Simulation summary

Q: What does HSE06@PBE give for a free-standing 2D crystal of Ga1 In1 S1 Se1 in R3m (2 layers)?
A: The computed minimum vertical band gap is 1.928 eV.

Q: What does DFT (LDA) give for the (10-10) face of mercuric sulfide (HgS) in P63mc (7.4 Å film)?
A: The computed minimum vertical band gap is 0.645 eV.
When bulk HgS (P3121) is measured, the band gap is 2.0 eV (red form).

Task: estimate the PBE0@PBE result for zinc-blende gallium(III) phosphide.
Answer: computed minimum vertical band gap 3.139 eV
In experiments on GaP (F-43m), the smallest direct gap is 2.78 eV (zincblende, 300 K).

Q: What does LAK give for the (0 1 0) face of tantala (Ta2O5) in Cmmm (6.5 Å film)?
A: The computed minimum vertical band gap is 3.526 eV.
In experiments on bulk Ta2O5 (Amm2), the band gap is 4.0 eV (powder, diffuse reflectance).

Q: What does rSCAN give for the (1 1 0) Br1 F1 Na2 surface in P4/mmm (14.0 Å film)?
A: The computed minimum vertical band gap is 5.122 eV.

Q: What does HSE03 give for GST124 (GeSb2Te4) in R3m?
A: The computed minimum vertical band gap is 0.358 eV.

Q: What does DFT-PBEsol give for the (0 0 1) NaCl-type lithium bromide surface (16.5 Å film)?
A: The computed minimum vertical band gap is 4.924 eV.
When bulk LiBr (NaCl structure, Fm-3m) is measured, the band gap is 7.95 eV.

Task: estimate the DFT-r2SCAN result for the (11-20) C3 In3 Sc1 surface in P-6m2 (5.7 Å film) (remark: doubtful: the gap is so narrow that the bands may be crossed or inverted).
Answer: computed minimum vertical band gap 0.083 eV

Task: estimate the HSE03 result for Cd1 Mg1 O2 in R-3m.
Answer: computed minimum vertical band gap 3.184 eV

Task: estimate the DFT-r2SCAN result for O4 Ru1 W1 in P-421m.
Answer: computed minimum vertical band gap 0.358 eV

Task: estimate the DFT (LDA) result for CuPt-ordered InAlP2 in R3m.
Answer: computed minimum vertical band gap 1.257 eV
When Al0.5In0.5P (alloy, F-43m) is measured, the smallest direct gap is 2.69 eV (film, 5 K).

Q: What does PW91 give for the (1 1 0) rock-salt magnesium sulphide surface in Fm-3m (5.5 Å film)?
A: The computed minimum vertical band gap is 0.801 eV.

Q: What does DFT-PBEsol give for the (010) surface of YScInN3 in Imm2 (9.5 Å film)?
A: The computed minimum vertical band gap is 1.339 eV.

Task: estimate the HSE03 result for the (1 0 0) N2 Sn1 Sr1 surface in P4/nmm (4.0 Å film).
Answer: computed minimum vertical band gap 1.257 eV

Q: What does optB88-vdW give for the (001) surface of TiGe2O6 in C2 (17.6 Å film)?
A: The computed minimum vertical band gap is 3.865 eV.

Q: What does HSEsol give for the (11-20) S1 Se1 Zn2 surface in R3m (7.8 Å film)?
A: The computed minimum vertical band gap is 3.271 eV.

Q: What does DFT-HSE06 give for Mg1 O2 Zn1 in P3m1?
A: The computed minimum vertical band gap is 3.345 eV.
In the lab, Mg1 O2 Zn1 (alloy, P63mc) shows a band gap of 4.5 eV (film).

Q: What does DFT (LDA) give for Bi3 Sb1 Te6 in Pm (remark: doubtful: the gap is so narrow that the bands may be crossed or inverted)?
A: The computed minimum vertical band gap is 0.103 eV.

Q: What does DFT-r2SCAN give for tetragonal tungsten(VI) oxide in P4/ncc?
A: The computed minimum vertical band gap is 1.376 eV.
Experiment gives WO3 (P21/c) a smallest direct gap of 3.5 eV (direct optical gap, photoelectrochemical).

Q: What does DFT-PBE give for the (11-20) C1 Si3 surface in P3m1 (6.8 Å film)?
A: The computed minimum vertical band gap is 0.578 eV.

Q: What does HSE06@PBE give for C3 Ge2 Si3 in Fmm2?
A: The computed minimum vertical band gap is 1.109 eV.

Q: What does DFT-PBEsol give for the (11-20) Ga1 In4 P5 surface in R3m (6.1 Å film)?
A: The computed minimum vertical band gap is 0.766 eV.
Measurements on bulk Ga0.2In0.8P (alloy, F-43m) find a band gap of 1.54 eV (single crystal, 300 K, direct, absorption).

Task: estimate the HSE06@PBE result for the (1 0 0) Ge1 O4 Sn1 surface in Cmmm (9.8 Å film).
Answer: computed minimum vertical band gap 1.946 eV

Task: estimate the HSE06@PBE result for a sheet of WSeTe in P-3m1 (4 layers).
Answer: computed minimum vertical band gap 1.906 eV

Task: estimate the LAK result for the (0001) surface of α-quartz SiO2 in P3221 (9.1 Å film).
Answer: computed minimum vertical band gap 4.447 eV
Measurements on bulk SiO2 (P42/mnm) find an optical gap of 8.75 eV (single crystal, 290 K, optical absorption threshold).

Task: estimate the optB86b-vdW result for a free-standing 2D crystal of epsilon-indium monoselenide (2 layers).
Answer: computed minimum vertical band gap 1.092 eV
When InSe (P-6m2) is measured, the optical gap is 1.9 eV (film, 2 layers, 300 K, photoluminescence).

Q: What does revPBE+D3 give for Ga2 S1 Se1 in P3m1?
A: The computed minimum vertical band gap is 1.302 eV.

Task: estimate the r2SCAN+rVV10 result for In2 S1 Te1 in Pmn21.
Answer: computed minimum vertical band gap 1.447 eV

Task: estimate the DFT-HSE06 result for the (010) surface of SnGeSi4 in Cm (8.0 Å film, hydrogen-capped).
Answer: computed minimum vertical band gap 1.913 eV

Q: What does DFT-PBEsol give for the (1 1 0) face of thallium lead iodide (TlPbI3) in Cmcm (8.7 Å film)?
A: The computed minimum vertical band gap is 2.448 eV.
When bulk TlPbI3 (Cmcm) is measured, the band gap is 2.3 eV.

Q: What does DFT-HSE06 give for the (0 1 0) Ge3 S1 Te2 surface in Cm (8.1 Å film)?
A: The computed minimum vertical band gap is 1.194 eV.

Q: What does DFT-PBEsol give for the (1 0 0) Bi2 Ca4 O1 surface in I4/mmm (4.7 Å film)?
A: The computed minimum vertical band gap is 0.655 eV.